Calculated properties

HSE gives copper diphosphide (P2$_1$/c) a theoretical VBM–CBM gap of 1.51 eV. In experiments on it, the band gap is 1.51 eV (optical absorption edge at room temperature).
GGA-PBE gives Ga3Al2As3Sb2 (R3m) a theoretical VBM–CBM gap of 0.00 eV.
GGA-PBEsol gives Ba2CaTa3O9 (P4/mmm) a theoretical VBM–CBM gap of 0.00 eV.
r²SCAN gives wolframite-type MgWO4 (P2/c) a theoretical VBM–CBM gap of 3.73 eV. In experiments on it, the optical gap is 4.17 eV (at an unstated temperature, by ultraviolet–visible spectroscopy, on a sample made by solid-state reaction).
GW (G0W0@PBE) predicts that SnGeSeTe (Pm) has a theoretical VBM–CBM gap of 0.45 eV.
HSE06@PBE gives a two-dimensional structure of indium monoselenide a theoretical VBM–CBM gap of 2.42 eV.
rSCAN predicts that InGaSSe (P$\bar{6}$m2) (uniaxially strained by -3% along [1$\bar{1}$00], zero transverse strain) has a theoretical VBM–CBM gap of 1.22 eV.
LDA (VWN) predicts that trigonal tellurium (P3$_1$21) (-2% [1$\bar{1}$00] uniaxial strain) has a theoretical VBM–CBM gap of 0.00 eV. Measurements on unstrained Te (P3121) find a band gap of 0.34 eV (crystalline Te).
GLLB-SC gives Mg$_2$H$_2$GeO$_5$ (Imm2) (+1.5% shear deformation between [010] and [001]) a theoretical VBM–CBM gap of 7.29 eV.
HSE06@PBE predicts that Tl$_3$AsSe$_2$S (Cm) (+2.25% biaxial strain parallel to (001)) has a theoretical VBM–CBM gap of 0.75 eV.
TPSS gives PtReSe$_4$ (P3m1) a theoretical VBM–CBM gap of 0.00 eV.
HSE gives La$_2$RuAlO$_6$ (Fm$\bar{3}$m) a theoretical VBM–CBM gap of 0.00 eV.
GGA-PBE predicts that HfTi$_2$NbSi$_4$ (Pmmm) (-1.2% biaxial strain parallel to (001)) has a theoretical VBM–CBM gap of 0.00 eV.
r²SCAN+rVV10 predicts that MoWSe$_6$ (P4mm) has a theoretical VBM–CBM gap of 0.00 eV.
GW (G0W0@PBE) gives wurtzite cadmium(II) sulfide a theoretical VBM–CBM gap of 1.80 eV. In experiments on it, the band gap is 2.42 eV (bulk).
HSEsol predicts that a two-dimensional structure of germanium monoselenide (cell parameters taken from GeTe) has a theoretical VBM–CBM gap of 1.24 eV.
GGA-PBE predicts that Zr$_2$SnPtS$_8$ (C2/m) (C2/m configuration, 33% heteroatomic pairs) (remark: doubtful: the gap is so narrow that the bands may be crossed or inverted) has a theoretical VBM–CBM gap of 0.12 eV.
GGA-PBE predicts that Cu5FeSe6 (P3m1) (+3% biaxial strain in the (0001) plane) has a theoretical VBM–CBM gap of 0.00 eV.
HSE06@PBE gives K$_6$ZnS$_4$ (P6$_3$mc) (+0.75% [11$\bar{2}$0] uniaxial strain) a theoretical VBM–CBM gap of 3.03 eV.
PBE+D3(BJ) predicts that Hf$_3$Ta$_2$S$_6$Se$_4$ (P3m1) has a theoretical VBM–CBM gap of 0.00 eV.
optB88-vdW gives 3R-WS2 (R3m) (-2% biaxial strain in the (10-10) plane) a theoretical VBM–CBM gap of 0.95 eV. Experimentally, unstrained WS2 (3R, R3m) has an optical gap of 2.07 eV.
GGA-PBE predicts that Au3PdSn4 (P2/m) has a theoretical VBM–CBM gap of 0.00 eV.
GGA-PBEsol gives HfMoSi$_4$ (Cmme) (cell parameters taken from WMoSi$_4$) a theoretical VBM–CBM gap of 0.00 eV.
WC predicts that B$_5$P$_3$Sb$_2$ (R3m) has a theoretical VBM–CBM gap of 0.25 eV.